r²SCAN run on BaAg3Ga2 intermetallic [Cmcm] finished: mean atomic volume = 22 Å³/atom
r²SCAN run on Ag2Au9Ge (silver gold germanide) [P4/mmm] finished: mean atomic volume = 18 Å³/atom
r2SCAN+rVV10 run on CsIn2NpCl6 (cesium indium neptunium chloride) [R3] finished: mean atomic volume = 34 Å³/atom
r²SCAN run on MoMn3B4 (molybdenum manganese boride) [Pm] finished: mean atomic volume = 9 Å³/atom
r²SCAN run on CuZn11Mo12O48 (copper zinc molybdenum oxide) [P1] finished: mean atomic volume = 14 Å³/atom
r2SCAN+U run on RbPaVO4 [Imma] finished: mean atomic volume = 17 Å³/atom
r²SCAN run on Ta14NbAl [Cmmm] finished: mean atomic volume = 18 Å³/atom
r2SCAN+U run on K2Ni2TeO6 [C2/m] finished: mean atomic volume = 14 Å³/atom
r²SCAN run on CsCl-type YIn finished: mean atomic volume = 26 Å³/atom [expt.: volume = 27.65 Å³/atom (diffraction)]
r²SCAN run on HfTiSi2O8 [I-4m2] finished: mean atomic volume = 10 Å³/atom
r²SCAN run on Na2Ag2NpS4 (sodium silver neptunium sulfide) [C2/m] finished: mean atomic volume = 22 Å³/atom
r²SCAN run on Cu7Ti10S20 [Cm] finished: mean atomic volume = 17 Å³/atom
r²SCAN run on Ba2Ag5Zn4 intermetallic [C2/m] finished: mean atomic volume = 23 Å³/atom
r²SCAN run on Ca2GdOsO6 (calcium gadolinium osmium oxide) [C2/m] finished: mean atomic volume = 13 Å³/atom
r²SCAN run on CoPd12Sn3 [P4/mmm] finished: mean atomic volume = 16 Å³/atom
r²SCAN run on Sr3Ag3Zn2 intermetallic [Cmcm] finished: mean atomic volume = 26 Å³/atom
r²SCAN run on Y4Ta2In3C3 (yttrium tantalum indium carbide) [C2/c] finished: mean atomic volume = 20 Å³/atom
r²SCAN run on KNaRuO4 (potassium sodium ruthenium oxide) [P21/m] finished: mean atomic volume = 17 Å³/atom
r²SCAN run on Gd4O4Se3 [Amm2] finished: mean atomic volume = 19 Å³/atom
r²SCAN run on ThCo9Si2 (thorium cobalt silicide) [I41/amd] finished: mean atomic volume = 13 Å³/atom
r2SCAN+rVV10 run on BaZrAs2 (barium zirconium arsenide) [R-3m] finished: mean atomic volume = 27 Å³/atom
r²SCAN run on Hf5Nb intermetallic [P-62m] finished: mean atomic volume = 22 Å³/atom
r2SCAN+U run on Ca3EuMn2O8 (calcium europium manganese oxide) [P4mm] finished: mean atomic volume = 12 Å³/atom
r²SCAN run on Ca5AuPb4 intermetallic [P4/mmm] finished: mean atomic volume = 28 Å³/atom
r2SCAN+rVV10 run on K5PdAuO2 (potassium palladium gold oxide) [P4/mmm] finished: mean atomic volume = 28 Å³/atom
r²SCAN run on CuP4I [P21] finished: mean atomic volume = 23 Å³/atom
r²SCAN run on Eu2MoO4(AsO4) [I-4] finished: mean atomic volume = 13 Å³/atom
r2SCAN+rVV10 run on KMo3Te3 [P63/m] finished: mean atomic volume = 26 Å³/atom
r²SCAN run on Ta4Nb3Ni6 intermetallic [R-3m] finished: mean atomic volume = 14 Å³/atom
r2SCAN+rVV10 run on C4H8N4O2 [P-1] finished: mean atomic volume = 9 Å³/atom [expt.: volume = 8.91 Å³/atom (100 K, diffraction)]
r²SCAN run on Y6Mg5Au intermetallic [Cmmm] finished: mean atomic volume = 27 Å³/atom
r²SCAN run on Rb2ZnO2 [Ibam] finished: mean atomic volume = 19 Å³/atom [expt.: Rb2ZnO2 (P21/c): volume = 21.15 Å³/atom (diffraction)]